Task: estimate the DFT (PBEsol) result for the (10-10) face of TiPdGe in P-62m, No. 189 (15.1 Å thick layer).
Answer: surface energy per unit area 2.04 J m-2

Task: estimate the r2SCAN+D3(BJ) result for BiBr in C2/m, No. 12.
Answer: ρ 6.843 g/cm3, nearest-neighbor distance averaged over all atoms 2.940 Å, a-axis lattice constant 13.72 Å, unit-cell edge length b 4.238 Å, lattice parameter c 10.21 Å and lattice parameter β (conventional cell) 109.2 degrees

In experiments on CrSi2 (P6222), the volume is 12.02 Å³/atom (diffraction).
Q: What does DFT (PBEsol) give for C40 CrSi2 in P6222, No. 180?
A: The volume per atom is 11.6 Å3/atom.

Task: estimate the DFT (r2SCAN) result for the (11-20) face of ZrV2CN2 in P3m1, No. 156 (6.1 Å thick layer).
Answer: near-Fermi-level density of states (DOS, window half-width ≈ 0.2 eV) 0.443 states/eV per atom